CaO2 [C2/c, monoclinic]; mBEEF; formation energy: -2.24 eV atom⁻¹ [experiment: CaO2 (C11, I4/mmm): formation enthalpy = -652.7 kJ/mol (298.15 K)]
NiCu2Sn2 [P-6m2]; HSE12s; average DOS within approximately ±0.2 eV of the Fermi level: 0.195 states/eV per atom
NScZr3 [Pm-3m, cubic]; LDA; average volume per atom: 17.8 Å3/atom
CrB-type SiY; PBEsol; compression modulus: 96 GPa
GaS5SbSn2 [R3m, rhombohedral]; SOGGA (remark: doubtful: it includes the strain energy of another functional's geometry); formation energy: -0.34 eV atom⁻¹
As4PdSr3 [Immm, orthorhombic]; r2SCAN+rVV10; average DOS within approximately ±0.2 eV of the Fermi level: 0.235 states/eV per atom
Li2HgSnSeTe3 [Cm], +2.4% uniaxial strain along [010], other dimensions held; HSE06; computed energy gap: 1.13 eV
hexagonal diamond Si [P63/mmc, hexagonal], (0001) biaxial strain, ε = -1.5%; SCC-DFTB (tight binding); computed energy gap: 1.35 eV [experiment: unstrained Si (4-layer polytype, P63/mmc): band gap = 1.2 eV (optical transmission)]
AsGaIn2PSb [Cm, monoclinic], shear strain of +3.38% between the [100] and [010] directions; r2SCAN (remark: without LO-TO splitting); highest optical phonon frequency at Γ: 339 cm^-1
AlAs3Ga2 [P63mc, hexagonal]; PBEsol; average volume per atom: 22.7 Å3/atom
TaTiW6 [Amm2, orthorhombic]; HSE06; lowest ω_opt(Γ) (< 0 if imaginary): 147.6 cm^-1
Au4Sc [I4/m, tetragonal], +2.4% strain along [110], no Poisson relaxation; LDA; average DOS within approximately ±0.2 eV of the Fermi level: 0.295 states/eV per atom
CuNTi2Zr [P4/mmm, tetragonal]; PBEsol; average volume per atom: 14.3 Å3/atom
Ni2ScSi2 [I4/mmm, tetragonal]; PBEsol; electrical resistivity at 300 K: 15.4 uOhm cm
AlFe2Pd2 [R-3m, rhombohedral]; r2SCAN+rVV10; formation energy: -0.34 eV atom⁻¹
In3Pd3Pt3Sc2Zr [Imm2, orthorhombic], (100) biaxial strain, ε = +2%; HSE06; average volume per atom: 18.0 Å3/atom